First-principles data

According to r2SCAN, K₂Li₂Se₄Ti [C222] (under +0.75% shear between [100] and [001]) has a wavenumber of the lowest-lying optical phonon at the Brillouin zone centre (negative if imaginary) of 30.45 cm⁻¹, an average electronic part of the relative permittivity of 4.004 and a directionally averaged long-wavelength refractive index of 2.001.
When KBiS2 (alloy, Fm-3m) is measured, the band gap is 1.23 eV (diffuse reflectance). At the mBJ level, KBiS2 [P-3m1] shows a calculated lowest direct band-gap energy E_dir of 2.543 eV.